{"formula": "MnBa2TeO6", "sg": "Fm-3m, No. 225", "xc": "r2SCAN+U+rVV10", "maximum local magnetic moment [Bohr magnetons]": 4.20, "saturation magnetisation μ_0M_s [T]": 0.00, "energy by which FM order is favored over the best competing order [meV per magnetic atom]": -34, "observed": "ordered moment 4.34 μB (for Mn, 2.1 K, neutron powder diffraction)"}
{"formula": "HfZrNi", "sg": "P4/mbm", "xc": "PBE", "magnetic moment [μ_B/atom]": 0.00}
{"formula": "MnCrO4", "sg": "C2/m", "xc": "r2SCAN+rVV10", "atomic volume [Å3/atom]": 10.3, "observed": "MnCrO4 (Cmcm): volume 12.84 Å³/atom (298 K, diffraction)"}
{"formula": "IrSeI", "sg": "Pnma, No. 62", "case": "no spin", "xc": "optB86b-vdW", "atomic volume [Å3/atom]": 25.0}
{"formula": "Al3Ta2C4", "sg": "P63/mmc, No. 194", "xc": "PBE", "rigidity modulus [GPa]": 145, "tensile modulus [GPa]": 355}
{"formula": "NbY2LiO6", "sg": "P21/c, No. 14", "xc": "r2SCAN", "mass density [g/cm³]": 5.25, "energy relative to competing phases [meV atom⁻¹]": 35, "crystal binding energy relative to isolated atoms [eV per atom]": 6.67}
{"formula": "AlBeRh2", "sg": "Cmmm, No. 65", "xc": "r2SCAN", "magnetic moment [μ_B/atom]": 0.00}
{"formula": "Ca2NaIO6", "sg": "P21/c, No. 14", "xc": "HSE06", "computed minimum direct energy gap [eV]": 5.02}
{"formula": "RaBaTh2O6", "sg": "Imm2", "xc": "HSE06", "atomic volume [Å3/atom]": 18.5}
{"formula": "In3AlF6", "sg": "Immm", "xc": "HSE06", "computed bandgap energy [eV]": 3.53}
{"formula": "Sr4PCl5", "sg": "Immm, No. 71", "xc": "HSE06", "computed bandgap energy [eV]": 2.72}
{"formula": "AlNaCs2Sb2", "sg": "Ibam, No. 72", "xc": "r2SCAN", "formation energy from the elements [eV per atom]": -0.64}
{"formula": "VRb2F6", "sg": "I4/mmm, No. 139", "xc": "r2SCAN+U", "remark": "the magnetic order is undecided", "maximum local magnetic moment [Bohr magnetons]": 0.78, "saturation magnetisation μ_0M_s [T]": 0.08, "energy by which FM order is favored over the best competing order [meV per magnetic atom]": 0.0}
{"formula": "Pa3Rh3Sb4", "sg": "I-43d", "xc": "r2SCAN+rVV10", "rigidity modulus [GPa]": 61, "tensile modulus [GPa]": 160}
{"formula": "K2PdBi2", "sg": "Cmcm", "xc": "r2SCAN", "computed bandgap energy [eV]": 0.70}
{"formula": "Mn(OH)Cl", "sg": "P63mc", "xc": "r2SCAN+U", "maximum local magnetic moment [Bohr magnetons]": 4.26, "saturation magnetisation μ_0M_s [T]": 0.00, "energy by which FM order is favored over the best competing order [meV per magnetic atom]": -2}